DFT results

LiNbO2 [P63/mmc], +1.6% biaxial strain in the (11-20) plane by DFT-PBEsol -> volume 9.7 Å³/atom [lab value: unstrained LiNbO2 (P63/mmc): volume 9.66 Å³/atom (diffraction)]
orthorhombic CaIn2O4 [Cmcm], (100) biaxial strain, ε = +0.5% by r2SCAN+D4 -> volume 12.6 Å³/atom
cubic Pt3Mg [Pm-3m] by DFT-PBEsol -> volume 14.9 Å³/atom [lab value: Pt3Mg (P4/mmm): volume 14.00 Å³/atom (diffraction)]
hexagonal MoRu2Ni [P-6m2], 4.5 GPa by HSEsol -> volume 12.8 Å³/atom
trigonal BeSe [P-3m1] by rVV10 -> volume 18.7 Å³/atom
monoclinic ordered Sn0.5Si0.5P [Cm] by r2SCAN+rVV10 -> volume 23.6 Å³/atom
rhombohedral Zn7Se6Te [R3m] by DFT-HSE06 -> volume 24.0 Å³/atom
orthorhombic ordered BaPdTe0.75Se0.25 [Imm2] by DFT-HSE06 -> volume 28.4 Å³/atom
orthorhombic ordered Nb0.25Ta0.75 [Immm], 8 GPa by DFT-PBEsol -> volume 17.0 Å³/atom
GaBiO4 [Cmmm] by PBEsol+D3(BJ) -> volume 11.8 Å³/atom
TiMnTe4 [P-3m1], at 2 GPa by DFT (LDA) -> volume 23.7 Å³/atom
monoclinic ordered Y2In0.5Ga0.5N3 [P2/m] by PET-OMat-S (machine-learned potential) -> volume 13.6 Å³/atom
rhombohedral Li4CaN2 [R-3m] by DFT (LDA) -> volume 11.6 Å³/atom
orthorhombic HRhTe2 [Pmn21] by rVV10 -> volume 23.0 Å³/atom
orthorhombic SrMgPdSn2 [F222] by PET-OMat-S (machine-learned potential) -> volume 25.5 Å³/atom
orthorhombic ordered YSc0.5In0.5N2 [Cmmm], (001) biaxial strain, ε = -1.2% by PET-OMat-S (machine-learned potential) -> volume 13.4 Å³/atom
hexagonal CsAgSe [P63/mmc] by DFT-PBEsol -> volume 31.0 Å³/atom
tetragonal CaCdBi [I4/mmm] by PET-OMAD-S (machine-learned potential) -> volume 27.4 Å³/atom
orthorhombic Ta2Nb2Mn [Fmmm] by PET-OMat-S (machine-learned potential) -> volume 16.7 Å³/atom
rhombohedral ScCuGa2 [R-3m] by PET-MAD-S 1.6 (machine-learned potential) -> volume 16.9 Å³/atom
tetragonal ScSnTe [P4/nmm], 1 GPa by PET-OMat-S (machine-learned potential) -> volume 24.9 Å³/atom
cubic In2O3, (001) biaxial strain, ε = +1.2% by DFT-r2SCAN -> volume 13.3 Å³/atom [lab value: unstrained In2O3 (Ia-3): volume 12.94 Å³/atom (diffraction)]
rhombohedral In3Sn2GeSb3 [R3] by PBEsol+D3(BJ) -> volume 25.7 Å³/atom
orthorhombic ordered Cd0.75Zn0.25Te0.75S0.25 [Pmm2], ε_[001] = -2%, uniaxial by Stillinger-Weber (force field) -> volume 29.8 Å³/atom